According to r2SCAN, ordered LaSe0.5S0.5 in R-3m has a formation enthalpy of -2.3 eV atom⁻¹.
At the r2SCAN+rVV10 level, LiMgMnIn12Al2As16 in Fmm2 shows a formation enthalpy of -0.4 eV atom⁻¹.
At the r2SCAN+D4 level, BiTe in P-3m1 shows a formation enthalpy of -0.2 eV atom⁻¹. In the lab, BiTe (P-3m1) shows a formation enthalpy of -0.1762 eV/atom (298 K, EMF of concentration cells).
According to r2SCAN+U+rVV10, iron vanadate-I has a formation enthalpy of -2.0 eV atom⁻¹. When FeVO4 (P-1) is measured, the formation enthalpy is -277.72 kcal/mol (298 K).
According to r2SCAN, NbSn2 in Fddd has a formation enthalpy of -0.1 eV atom⁻¹.
At the r2SCAN+rVV10 level, Hg5Cd5Se4S6 in P2 shows a formation enthalpy of -0.5 eV atom⁻¹.
According to r2SCAN, orthorhombic lanthanum titanium trioxide in Pnma has a formation enthalpy of -3.5 eV atom⁻¹.
At the r2SCAN level, Ti7Pt8AlSi8 in F-43m shows a formation enthalpy of -1.0 eV atom⁻¹.
At the r2SCAN level, Na2La4Ge2Te3 in P-3m1 shows a formation enthalpy of -1.4 eV atom⁻¹.
At the r2SCAN level, BaPdSnS4 in I4/mcm shows a formation enthalpy of -1.0 eV atom⁻¹.
At the r2SCAN level, KNaLa16Ge8Te9 in P3m1 shows a formation enthalpy of -1.4 eV atom⁻¹.
According to r2SCAN+U, Na2V(PO4)2 in P-3 has a formation enthalpy of -2.5 eV atom⁻¹.
At the r2SCAN level, tetragonal lead titanate shows a formation enthalpy of -2.6 eV atom⁻¹. When PbTiO3 (P4mm) is measured, the formation enthalpy is -1198.7 kJ/mol, or -2.4847 eV/atom (macedonite, 298.15 K).
At the r2SCAN level, Fe3Si in Pm-3m shows a formation enthalpy of -0.2 eV atom⁻¹. In experiments on Fe3Si (Fm-3m), the formation enthalpy is -103 kJ/mol, or -0.267 eV per atom (at 298 K, by metal solution calorimetry).
According to r2SCAN+rVV10, La23CmCu23AuBi32 in P1 has a formation enthalpy of -0.8 eV atom⁻¹.
According to r2SCAN+rVV10, RbLa7Sb4Te4 in R-3m has a formation enthalpy of -1.7 eV atom⁻¹.